SrNi10P6 (Cmce): calculated and measured properties

Volume
- calculated, DFT (r2SCAN): 12.99 Å³/atom
- lab: 13.43 Å³/atom (diffraction)